Simulation summary

compound & space group & case & functional & remark & result & measured \\
\hline
La$_5$YO$_9$ & Cm & under biaxial strain of -3.6% in the (010) plane & DFT-PBEsol & - & m$_h$* (harmonic average over directions) 2.359 m_e; strain energy E$_s$ 21.47 meV/atom; mean in-plane stress σ$_∥$ (positive = tensile) -6.200 GPa & - \\
Li$_3$SbO$_4$ (lithium orthoantimonate) & I4/mmm & under biaxial strain of +1.6% in the (001) plane & vdW-DF-cx & - & atomic volume 10 Å³/atom & unstrained Li3SbO4 (P2/c): volume 9.49 Å³/atom (293 K, diffraction) \\
Ag3Cu3SnSb & Pmm2 & at 16 GPa & DFT-PBE & - & N(E) within ~0.2 eV of E$_F$ 0.210 states/eV per atom & - \\
Sn$_2$SO$_5$ & C2/m & in the Pb$_2$SO$_5$ lattice & DFT (r2SCAN) & - & calculated E$_g$ 3.1 eV & - \\
GaAl3O6 & R3 & - & GW (G0W0 from PBE) & - & calculated E$_g$ 7.0 eV & GaAl3O6 (alloy, R-3c): band gap 7.88 eV (film, XPS energy-loss onset) \\
PbBPF$_{10}$ & P-62m & - & PET-MAD-S 1.6 (machine-learned potential) & - & minimum optical phonon frequency ω$_{min}$ at the Γ point (imaginary modes negative) -63.51 cm^-1 & - \\
Pd$_8$Pb$_3$Si & P-6m2 & pressurized to 12 GPa & DFT-PBEsol & - & atomic volume 16 Å³/atom & - \\
AuCd$_2$ & Fm-3m & - & DFT-PBE & - & atomic volume 24 Å³/atom & - \\
LaPtBi (lanthanum platinum bismuthide) & F-43m & in the LuPtBi lattice & SevenNet-0 (machine-learned potential) & without LO-TO splitting & ω$_{max}$(Γ) 139 cm^-1 & - \\
Ta (tantalum) & Im-3m & pressurized to 10 GPa & DFT-PBE & - & atomic volume 17 Å³/atom & Ta (Im-3m) at ambient pressure: volume 18.06 Å³/atom (diffraction) \\
NaAgF$_2$ & P4/mmm & - & BLYP & without LO-TO splitting & ω$_{max}$(Γ) 264 cm^-1 & - \\
SnZnS2 & P-6m2 & - & rev-vdW-DF2 & - & formation enthalpy -0.5 eV per atom & - \\
FeCoPd & P3m1 & - & DFT (r2SCAN) & - & total magnetic moment per atom 1.7 Bohr magnetons per atom & - \\
TiSiO$_4$ (titanium orthosilicate) & P-6m2 & +1% [1-100] uniaxial strain & DFT (LDA) & without LO-TO splitting & ω$_{max}$(Γ) 1204 cm^-1 & - \\
In3ScN4 & Pc & on the lattice of In3AlN4 & DFT (r2SCAN) & - & calculated E$_g$ 1.4 eV & - \\
GeSiO$_4$ & P321 & pressurized to 9 GPa & HSE06@PBE & - & calculated minimum direct band gap 6.360 eV & - \\
NbPt$_3$S$_6$Se$_2$ & P2/m & pressurized to 8 GPa & LDA (VWN) & doubtful & N(E) within ~0.4 eV of E$_F$ 0.370 states/eV per atom & - \\
CdS (cadmium sulphide) & P-6m2 & - & r2SCAN+rVV10 & - & formation enthalpy -0.5 eV per atom & CdS (P63mc): formation enthalpy -144 kJ/mol, or -0.746 eV/atom (298 K) \\
GaSe & - & sheet & rev-vdW-DF2 & - & E$_{vac}$ − E$_{VBM}$ 5.9 eV & - \\
ZnO (zinc oxide) & P6$_3$/mmc & - & PBE0 & - & calculated E$_g$ 3.0 eV & ZnO (P63mc): band gap 3.37 eV (powder, 10 K, photoluminescence) \\
CsCl-type MgY & - & - & DFT-PBEsol & - & N(E) within ~0.2 eV of E$_F$ 1.257 states/eV per atom; Fermi-surface average of v$_F$ 2.964 10⁵ m/s; T$_m$ 1088 K & melting point 935 °C (CsCl type, incongruent, peritectic) \\
PbGeSi$_2$O$_8$ & C2 & - & DFT-PBEsol & - & formation enthalpy -2.0 eV per atom & - \\
ZrPtSi & Pnma & - & DFT-PBEsol & - & Voigt–Reuss–Hill shear modulus 111.1 GPa; Hill Young's modulus E$_H$ 281.2 GPa & - \\
TaNb$_2$WB$_4$ & R3m & - & DFT-PBE & - & atomic volume 12 Å³/atom & - \\